Computed values

GeC (space group No. 186), at the lattice parameters of SiC by PBEsol => lowest optical phonon at the zone centre (negative if imaginary) 117.7 cm⁻¹, mean electronic relative permittivity 7.327, long-wavelength refractive index (mean over directions) 2.707, birefringence (extraordinary less ordinary index) 0.037
Pb₂FeBiO₆ (space group No. 225), at a pressure of 2.5 GPa by PBEsol (remark: not the ground state) => density of states within about 0.2 eV of the Fermi level 0.220 states/eV per atom, spin polarisation near the Fermi level -78.44 %, largest spin moment on one atom 2.315 μB
ordered Mg₀.₄Zn₀.₆O (space group No. 8), [010]–[001] shear strain: +3% by PBEsol => mean electron mass 0.24 electron masses
WMoSe4 (space group P-6m2) by PBEsol (remark: doubtful: it includes the strain energy of another functional's geometry) => energy of formation -0.62 eV per atom
Co (space group Fm-3m) by CHGNet 0.3.0 (machine-learned potential) => shear modulus (Hill average) 45.79 GPa, Young's modulus (Hill average) 122.0 GPa, elastic constant C11 146.2 GPa, elastic constant C12 108.3 GPa, elastic constant C44 81.51 GPa, Poisson's ratio (Hill average) 0.332 [lab value: Young's modulus 199.7 GPa (β (fcc), 298 K), C11 225 GPa (298 K), C12 160 GPa (298 K), C44 92 GPa (298 K), Poisson's ratio 0.337 (β (fcc), 298 K); Co (hcp (A3), P63/mmc): shear modulus 79.92 GPa]
ordered Hf₀.₅Ti₀.₅S₂ (space group No. 10) by CHGNet 0.3.0+D3(BJ) (machine-learned potential) (remark: without LO-TO splitting) => top optical phonon 328 cm⁻¹
Al₂O₃ (space group No. 160), biaxially strained by +1.5% in the (0001) plane, cell otherwise fixed by r2SCAN => energy relative to the unstrained cell 7.855 meV/atom, mean in-plane stress, positive in tension 8.969 GPa
TiWO₅ (space group No. 6), at a pressure of 5 GPa by r2SCAN => theoretical smallest direct gap 1.814 eV
CdMnTe₂ (space group No. 160), at a pressure of 1.5 GPa by PBEsol => density 5.620 g/cm³, mean distance to the nearest neighbour 2.694 Å, shortest distance from Cd to another atom 2.776 Å
CrFeO3 (space group R32), +1.5% biaxial strain in the (11-20) plane by PBE => volume 10.1 Å³ per atom
Cs₂PbF₆ (space group No. 225), at a pressure of 2 GPa by revTPSS => theoretical smallest direct gap 4.144 eV
In₇Te₁₀ (space group No. 155), biaxial ε_∥ = +2.4%, (112̄0) plane by PBEsol => lattice constant c 19.33 Å, density 5.559 g/cm³, mean distance to the nearest neighbour 2.787 Å, shortest distance from In to its first shell of neighbours 2.745 Å, longest distance from In to its first shell of neighbours 2.869 Å, strain normal to the (11-20) plane -1.521 % [lab value: unstrained In7Te10 (R32): a = 14.873, c = 18.91 Å (diffraction)]
Hf₂ZrTiO₈ (space group No. 21), biaxial ε_∥ = +3%, (001) plane by PET-OMat-S+D3(BJ) (machine-learned potential) => volume 13.8 Å³ per atom
Fe4Co3Pt (space group P4/mmm) by LAK => net moment 2.23 μB per atom
GaAlSb2 (space group R3m) by r2SCAN => volume 29.0 Å³ per atom
GaAlO₃ (space group No. 155) by MACE-MPA-0+D3(BJ) (machine-learned potential) => volume 9.2 Å³ per atom
Sc₂Ge₂Te₅ (space group No. 164) by rev-vdW-DF2 => volume 28.5 Å³ per atom
In₃AlSbAs₃ (space group No. 156) by PBE+D3 => volume 29.3 Å³ per atom
CsCl-type BeNi, biaxial ε_∥ = -0.8%, (001) plane by PET-MAD-S 1.6 (machine-learned potential) => volume 8.6 Å³ per atom
TiPtSi₂ (space group No. 11), biaxial ε_∥ = +1.5%, (001) plane by r2SCAN => theoretical band gap 0.00 eV
GaNbO₄ (space group No. 115) by HSE06 => theoretical band gap 3.74 eV
ordered Sc₀.₅In₀.₅N (space group No. 12) by PET-OMat-S (machine-learned potential) => energy of formation -0.81 eV per atom
ZrTa (space group No. 164) by optB86b-vdW => volume 20.2 Å³ per atom
La₃Zr₃In₂C₂ (space group No. 115), at the lattice parameters of Sr₃Zr₃In₂C₂ by PBEsol => theoretical band gap 0.00 eV